First-principles data

hcp Re (space group P63/mmc), -0.8% uniaxial strain along [1-100] / PET-OMat-S (machine-learned potential) / mean atomic volume: 15 A^3/atom; vs experimental value: unstrained Re (P63/mmc): volume = 14.71 Å³/atom (diffraction)
rhombohedral SnCd2GeO6 (space group R3, #146) / DFT (r2SCAN) (remark: doubtful: it includes the strain energy of another functional's geometry) / formation energy: -1.6 eV per atom
orthorhombic Fe4STe3 (space group Amm2, #38) / DFT-LDA / calculated band gap Eg: 0.0 eV
tetragonal WSe3 (space group P4/ncc, #130), -1.5% (001) biaxial strain, out-of-plane dimension fixed / PBE+D3(BJ) (remark: doubtful: the gap is so narrow that the bands may be inverted) / effective mass of electrons: 0.29 m0
O1-NiO2 (space group P-3m1, #164), -0.5% equibiaxial strain in (0001) / DFT-LDA / calculated minimum direct band gap: 0.950 eV
MoWO6 (space group Amm2), +1.6% biaxial strain in the (001) plane, other dimensions held / DFT (PBEsol) / mean distance to the closest neighbouring atom: 1.797 Å / shortest bond length from Mo to its first coordination sphere: 1.739 Å / longest Mo bond length in the first coordination shell: 1.910 Å
trigonal PtSe2 (space group P-3m1, #164), same cell size and shape as PtS2 / DFT (r2SCAN) (remark: doubtful) / average Fermi velocity: 5.032 10⁵ m/s
orthorhombic YIn2Sc2N5 (space group Imm2, #44) / DFT (PBEsol) (remark: doubtful) / harmonic average of the effective mass of holes over crystal directions: 0.376 m0